{"formula": "CsPbBr₃", "sg": "Amm2", "xc": "PET-MAD-S 1.6 (machine-learned potential)", "formation energy [eV/atom]": -1.62}
{"formula": "CaF₂", "sg": "Pnma", "xc": "r2SCAN meta-GGA", "formation energy [eV/atom]": -4.21, "measured": "CaF2 (fluorite, Fm-3m): formation enthalpy = -1219.6 kJ/mol (298.15 K)"}
{"formula": "In₂Al₃P₂As₃", "sg": "R3m", "xc": "GGA-PBEsol", "formation energy [eV/atom]": -0.35}
{"formula": "KLaTi₂O₆", "sg": "I-42m", "xc": "MS2", "formation energy [eV/atom]": -3.22}
{"formula": "TaMoSe₄", "sg": "Cm", "xc": "DFT-LDA", "remark": "doubtful: it includes the strain energy of another functional's geometry", "formation energy [eV/atom]": -0.77}
{"formula": "Ti₂CoNiSi₂", "sg": "P2₁/m", "xc": "MACE-MPA-0 (machine-learned potential)", "formation energy [eV/atom]": -0.85}
{"formula": "In₂Al₅GaAs₅N₃", "sg": "Pm", "xc": "r2SCAN meta-GGA", "formation energy [eV/atom]": -0.51}
{"formula": "Ge2Bi2Te5", "sg": "Cm", "xc": "GGA-PBEsol", "formation energy [eV/atom]": -0.10, "measured": "Ge2Bi2Te5 (P-3m1): formation enthalpy = -210 kJ/mol, or -0.2418 eV/atom (powder, 298 K, EMF of concentration cells)"}
{"formula": "Ti₃Pt₃Ge₂Si", "sg": "P3m1", "xc": "PET-OMat-S (machine-learned potential)", "formation energy [eV/atom]": -0.90}
{"formula": "Hf₂CN", "sg": "P-3m1", "xc": "PET-MAD-S 1.6 (machine-learned potential)", "formation energy [eV/atom]": -1.42}
{"formula": "AlBSbP", "sg": "I2₁2₁2₁", "xc": "MACE-MPA-0 (machine-learned potential)", "formation energy [eV/atom]": 0.00}
{"formula": "Nb₆CN₂", "sg": "P-31m", "xc": "WC", "remark": "doubtful: it includes the strain energy of another functional's geometry", "formation energy [eV/atom]": -0.91}